First-principles data

compound & symmetry & case & method & remark & result & experiment \\
\hline
Bi$_3$Hg & Pm-3m, cubic & - & SCAN & doubtful & average Fermi velocity 5.601 10⁵ m/s & - \\
CuMo$_3$ & R-3m, rhombohedral & - & LDA (VWN) & doubtful & average Fermi velocity 4.151 10⁵ m/s & - \\
NiBN2 & P-6m2 & on the lattice of FeBN2 & PBE & doubtful & average Fermi velocity 3.661 10⁵ m/s & - \\
full-Heusler Co$_2$MnSb & - & - & PW91 & - & average Fermi velocity 4.916 10⁵ m/s; highest spin moment of any atom 3.564 Bohr magnetons & - \\
AsTm & Fm-3m, cubic & on the lattice of TmSb & r2SCAN & - & average Fermi velocity 1.183 10⁵ m/s; spin polarization near E$_F$ -86.29 %; highest spin moment of any atom 1.557 Bohr magnetons & - \\
Mo$_2$NbZr & P2/m, monoclinic & - & PBEsol & doubtful & average Fermi velocity 4.448 10⁵ m/s & - \\
N$_2$TiZr & P-6m2, hexagonal & - & LDA & doubtful & average Fermi velocity 4.338 10⁵ m/s & - \\
MnTe & P63/mmc & - & LDA & - & average Fermi velocity 3.288 10⁵ m/s; highest spin moment of any atom 4.172 Bohr magnetons & ordered moment = 4.62 μB (for Mn, at 2 K, by neutron diffraction, on a single crystal) \\